Calculated properties

Compound	Space group	System	Theory	Remark	Mean atomic volume [Å³ per atom]	experiment
Ti4CoCu3	Pmm2, no. 25	-	GGA-PBEsol	-	13.7	-
CoPtAl2	P21, no. 4	uniaxial [100] strain of +0.75%	HSE	doubtful	13.7	-
ordered Hf0.25Zr0.25Ti0.5NbGe	Amm2, no. 38	-	MACE-MPA-0 (machine-learned potential)	-	17.9	-
Ag4TiTe4	I-42m	-	r²SCAN	-	29.4	-
C4O2Se4	P21/c, no. 14	(010) in-plane biaxial strain of +1.5%	HSE06+D3	-	20.9	-
NaCN	Cc, no. 9	P = 0.5 GPa	optPBE-vdW	-	16.3	-
YSi2	C2/m	-	GGA-PBEsol	-	19.2	YSi2 (P6/mmm): volume = 17.71 Å³/atom (diffraction)
C5H4N2O3Se2	P-1, no. 2	-	r²SCAN+D3(BJ)-ATM	-	11.8	-
ZrNbSe4	P2/m	-	GFN1-xTB (tight binding)	doubtful: it relaxed to a cell whose proportions differ from the given one's by over 8%	20.7	-
NiBiO4	I41md, no. 109	-	MACE-MPA-0 (machine-learned potential)	-	12.4	-
C16H16N2S4	P-1, no. 2	P = 2 GPa	r²SCAN+D3(BJ)-ATM	-	9.4	-
SrCdYTaO6	F-43m, no. 216	-	GGA-PBEsol	-	13.8	-
Pt3Co3Ni4	P3m1, no. 156	-	EAM (force field)	-	12.2	-
Pu2Pt2Sn	P4/mbm, no. 127	-	PET-OMat-S (machine-learned potential)	-	22.6	-
high-pressure clinoenstatite (MgSiO3)	C2/c, no. 15	(100) in-plane biaxial strain of +2%	GGA-PBEsol	-	10.5	unstrained MgSiO3 (Pbca): volume = 10.40 Å³/atom (diffraction)
ScZrRuIn	P4mm, no. 99	-	AM05	-	19.0	-